Computed values

A15 AuV3 (No. 223) was studied in PBE, where its DOS within ~0.2 eV of EF equals 1.752 states/eV per atom.
rhodium dioxide (RhO2) (No. 136) was studied in PBE, where its DOS within ~0.2 eV of EF equals 0.662 states/eV per atom.
Within AM05, C3HfTa2 (No. 164) is found to have a DOS within ~0.2 eV of EF of 0.265 states/eV per atom.
HfN4RuTi2 (No. 99) was studied in PBE, where its DOS within ~0.2 eV of EF equals 0.543 states/eV per atom.
HfN3Nb2 (No. 139) (on the lattice of HfZr2N3) was studied in optB88-vdW, where its DOS within ~0.2 eV of EF equals 0.400 states/eV per atom.
Within PBEsol, B20 AlPt (No. 198) (at 3 GPa) is found to have a DOS within ~0.2 eV of EF of 0.161 states/eV per atom.
Within LDA, alpha-Ti (P63/mmc) (-1.2% biaxial strain in the (0001) plane) is found to have a DOS within ~0.2 eV of EF of 1.110 states/eV per atom, a mean Fermi velocity ⟨vF⟩ of 2.494 10⁵ m/s, an orientationally averaged unscreened plasma frequency of 3.892 eV, an intraband plasma frequency ωp (E ∥ ab) of 3.805 eV, a Drude ħω_p (c-axis component) of 4.061 eV and an orientationally averaged ρλ figure of merit of 11.52 10⁻¹⁶ Ω m². In experiments on unstrained Ti (P63/mmc), the plasma energy is 2.52 eV (Drude fit by eye to infrared optical constants).
Nb (Im-3m) (-1.5% biaxial strain in the (001) plane) was studied in PBEsol, where its DOS within ~0.2 eV of EF equals 1.468 states/eV per atom, its mean Fermi velocity ⟨vF⟩ equals 5.721 10⁵ m/s, its orientationally averaged unscreened plasma frequency equals 9.498 eV, its intraband plasma frequency ωp (E ∥ ab) equals 9.580 eV, its Drude ħω_p (c-axis component) equals 9.331 eV and its orientationally averaged ρλ figure of merit equals 3.789 10⁻¹⁶ Ω m². As measured, unstrained Nb (Im-3m) has a plasma energy of 7.91 eV (from infrared Drude fit, optical), a plasma energy of 7.21 eV (from infrared Drude fit, optical) and a product of resistivity and mean free path of 3.7 10⁻¹⁶ Ω m² (the empirical constant of Goodman and Kuhn).
C6Ca (No. 221) (on the lattice of CaB6) was studied in PBEsol, where its DOS within ~0.2 eV of EF equals 0.475 states/eV per atom.
face-centered cubic platinum (+1.2% biaxial strain in the (001) plane) was studied in r2SCAN, where its DOS within ~0.2 eV of EF equals 1.742 states/eV per atom, its mean Fermi velocity ⟨vF⟩ equals 4.334 10⁵ m/s, its orientationally averaged unscreened plasma frequency equals 8.822 eV, its intraband plasma frequency ωp (E ∥ ab) equals 8.811 eV, its Drude ħω_p (c-axis component) equals 8.843 eV and its orientationally averaged ρλ figure of merit equals 3.665 10⁻¹⁶ Ω m². When unstrained Pt (Fm-3m) is measured, the plasma energy is 5.1 eV and the plasma energy is 5.15 eV (Drude fit by eye to infrared optical constants). When unstrained Pt (fcc, Fm-3m) is measured, the plasma energy is 5.15 eV (optical).
CaCuO2 (No. 123) was studied in r2SCAN, where its DOS within ~0.2 eV of EF equals 0.171 states/eV per atom and its mean Fermi velocity ⟨vF⟩ equals 6.848 10⁵ m/s.
N3VW2 (No. 187) (on the lattice of Nb2VN3) was studied in RPBE, where its DOS within ~0.2 eV of EF equals 0.561 states/eV per atom.
Within PBEsol, AlB2-type NbB2 (P6/mmm) (+1% biaxial strain in the (11-20) plane) is found to have a DOS within ~0.2 eV of EF of 0.349 states/eV per atom, a mean Fermi velocity ⟨vF⟩ of 8.060 10⁵ m/s, an orientationally averaged unscreened plasma frequency of 8.408 eV, an orientationally averaged ρλ figure of merit of 6.124 10⁻¹⁶ Ω m², a total energy per atom referenced to zero strain of 3.628 meV atom⁻¹ and a ⟨σ∥⟩ (tension positive) of 6.276 GPa.
Within PW91, CNTi3 (No. 160) is found to have a DOS within ~0.2 eV of EF of 0.729 states/eV per atom and a largest on-site spin moment of 0.001 Bohr magnetons.
Within PBE+D3(BJ), cadmium oxide (CdO) (No. 225) (-0.75% biaxial strain in the (111) plane) (remark: doubtful) is found to have a DOS within ~0.2 eV of EF of 0.044 states/eV per atom.
Within PBEsol, full-Heusler Ga2IrLi (at 12 GPa) is found to have a DOS within ~0.2 eV of EF of 0.345 states/eV per atom, a mean Fermi velocity ⟨vF⟩ of 8.698 10⁵ m/s, a G_VRH of 49.64 GPa, a Young's modulus E in the Hill approximation of 137.4 GPa, an elastic constant C11 of 215.2 GPa and an elastic constant C12 of 187.9 GPa.
Within PBE, B19 PtTi (on the lattice of MoPt) is found to have a DOS within ~0.2 eV of EF of 0.982 states/eV per atom and a mean Fermi velocity ⟨vF⟩ of 3.317 10⁵ m/s.
CsCl-type GaRh was studied in LDA, where its DOS within ~0.2 eV of EF equals 0.408 states/eV per atom and its mean Fermi velocity ⟨vF⟩ equals 4.839 10⁵ m/s.
Within optB88-vdW, lithium metal (Li) (No. 229) (-1.5% biaxial strain in the (001) plane) is found to have a DOS within ~0.2 eV of EF of 0.484 states/eV per atom, a mean Fermi velocity ⟨vF⟩ of 8.295 10⁵ m/s, an orientationally averaged unscreened plasma frequency of 6.731 eV, an intraband plasma frequency ωp (E ∥ ab) of 6.744 eV, a Drude ħω_p (c-axis component) of 6.707 eV and an orientationally averaged ρλ figure of merit of 9.344 10⁻¹⁶ Ω m². In the lab, unstrained Li (Im-3m) shows a plasma energy of 6.4 eV (by fitting optical data) and a plasma energy of 6.4 eV (Drude fit to optical data).
B2 PdCu (Pm-3m) (at 10 GPa) was studied in PBEsol (remark: doubtful), where its DOS within ~0.2 eV of EF equals 0.672 states/eV per atom.
Within PBE, C54 niobium disilicide is found to have a DOS within ~0.2 eV of EF of 0.331 states/eV per atom.
antiperovskite CNi3Zn was studied in revPBE, where its DOS within ~0.2 eV of EF equals 0.874 states/eV per atom.
Within PW91, ruthenium aluminide (RuAl) (No. 221) (on the lattice of RuSi) is found to have a DOS within ~0.2 eV of EF of 0.748 states/eV per atom and a mean Fermi velocity ⟨vF⟩ of 5.827 10⁵ m/s.
Within PBEsol, fluorite-type Ga2Pt (No. 225) is found to have a DOS within ~0.2 eV of EF of 0.378 states/eV per atom, a mean Fermi velocity ⟨vF⟩ of 10.62 10⁵ m/s, a G_VRH of 22.80 GPa, a Young's modulus E in the Hill approximation of 64.61 GPa, an elastic constant C11 of 150.9 GPa and an elastic constant C12 of 119.3 GPa.
Al3Cu (No. 123) was studied in WC, where its DOS within ~0.2 eV of EF equals 0.292 states/eV per atom and its mean Fermi velocity ⟨vF⟩ equals 10.37 10⁵ m/s.
ZrMoNb2N4 (P-6m2) was studied in r2SCAN, where its DOS within ~0.2 eV of EF equals 0.401 states/eV per atom, its G_VRH equals 168.4 GPa, its Young's modulus E in the Hill approximation equals 428.8 GPa, its elastic constant C11 equals 563.7 GPa, its elastic constant C12 equals 198.2 GPa and its elastic constant C13 equals 177.0 GPa.
Within LAK, B2 AgLi is found to have a DOS within ~0.2 eV of EF of 0.293 states/eV per atom.
Within PBE, Mo3Ta (No. 123) (on the lattice of WMo3) (remark: doubtful) is found to have a DOS within ~0.2 eV of EF of 0.514 states/eV per atom.
Within r2SCAN+D3(BJ), AgAl5Ta2 (No. 123) is found to have a DOS within ~0.2 eV of EF of 0.529 states/eV per atom.
HfRuPtSi2 (I-4m2) was studied in PBEsol, where its DOS within ~0.2 eV of EF equals 0.352 states/eV per atom, its G_VRH equals 93.01 GPa, its Young's modulus E in the Hill approximation equals 243.9 GPa, its elastic constant C11 equals 325.9 GPa, its elastic constant C12 equals 166.4 GPa and its elastic constant C13 equals 144.1 GPa.
Ag2AlLi (No. 225) was studied in LDA, where its DOS within ~0.2 eV of EF equals 0.262 states/eV per atom and its mean Fermi velocity ⟨vF⟩ equals 12.28 10⁵ m/s.
Within r2SCAN, InTe (Fm-3m) is found to have a DOS within ~0.2 eV of EF of 0.469 states/eV per atom, a mean Fermi velocity ⟨vF⟩ of 9.650 10⁵ m/s, an orientationally averaged unscreened plasma frequency of 6.617 eV and an orientationally averaged ρλ figure of merit of 12.16 10⁻¹⁶ Ω m².